First-principles data

We ran r2SCAN+rVV10 on NbMoS4 (P-6m2, no. 187) and found that its volume per atom is 18.9 Å3/atom.
We ran RPBE on NaCuSe (P4/nmm, no. 129) (-1.2% axial strain in the [110] direction) and found that its volume per atom is 20.6 Å3/atom. Measurements on unstrained NaCuSe (P4/nmm) find a volume of 19.11 Å³/atom (diffraction).